We ran r²SCAN+rVV10 on the (110) tetragonal Pd3Pb3Bi4 surface in I4/m and found that its surface energy per unit area is 0.7 J/m^2.
When tetragonal Hf2CuGe3Te in P4/nmm is calculated with r²SCAN+rVV10, the bulk modulus is 65 GPa.
When trigonal BiSI in P-3m1 is calculated with r²SCAN+rVV10, the mean atomic volume is 33 A^3/atom. In the lab, BiSI (Pnma) shows a volume of 29.62 Å³/atom (diffraction).
We ran DFT (r2SCAN) on V8O6(OH)10S in P-1 and found that its ρ_calc is 3.54 g cm⁻³ and its cohesive energy is 5.01 eV atom⁻¹.